First-principles data

NbLaSe6, sheet by GGA-PBEsol => formation energy -0.8 eV/atom
Ga2Ag2Ce (space group I4/mmm) by revPBE => largest spin moment on one atom 0.625 μB
Ga2CdGeN4 (space group I-4), +1.5% biaxial (001) strain at constant perpendicular cell length by WC => hole mass (harmonic mean over directions) 0.269 m_e
BaSe3 (space group P-421m) by WC => computed band gap 0.9 eV [expt.: band gap 1.6 eV (powder, optical absorption edge)]